Calculations on TaNbLi2O6 (No. 146) with PBE0@PBE yield a calculated band gap of 6.70 eV.
With GGA-PBEsol, we obtain for Al2GaP2As (No. 44) a bulk modulus of 81 GPa.
Calculations on LaAgTa2O7 (I-4m2) with r2SCAN meta-GGA yield a formation energy of -2.88 eV per atom.
Calculations on SnTiPb2O6 (No. 225) with LDA (VWN) yield an electron effective mass of 0.28 electron masses.
Calculations on CdNiMn2Sb2 (No. 160) (ε_biax = -3% in the (10-10) plane, all other strains zero) with GGA-PBEsol (remark: doubtful) yield an energy relative to the unstrained cell of 17.40 meV/atom.
With revPBE+D3(BJ), we obtain for a 2D sheet of Sb2Te3 (antimony(III) telluride) (+1% equibiaxial in-plane strain) an electron affinity of 4.09 eV.
Calculations on W4S3Se5 (No. 156) (uniaxially strained by +1.5% along [0001]) with r2SCAN+D3(BJ) yield a lattice constant a of 3.246 Å, a lattice constant c of 26.05 Å, a density of 8.567 g/cm³, a mean distance to the nearest neighbour of 2.480 Å, a shortest distance from W to its first shell of neighbours of 2.416 Å and a longest distance from W to its first shell of neighbours of 2.528 Å.
Calculations on delafossite cuprous aluminate (No. 166) with GGA-PBE yield a volume of 10.3 Å³ per atom. As measured, it has a volume of 10.04 Å³/atom (diffraction).
Calculations on NiPdSi2 (No. 25) with PET-OMat-S (machine-learned potential) (remark: doubtful; without LO-TO splitting) yield a highest zone-center phonon of 393 cm⁻¹.
Calculations on 3R-MoS2 (R3m) (+1.5% biaxial strain in the (0001) plane, other dimensions held) with PBE0@PBE yield a calculated band gap of 1.81 eV.
With GGA-PBE, we obtain for α-nickel monosulfide (No. 194) (uniaxially strained by -1.5% along [1-100]) a mean transverse strain of 0.639 %.
Calculations on In3P2As (No. 44) with r2SCAN+D3(BJ) yield an electron effective mass of 0.05 electron masses.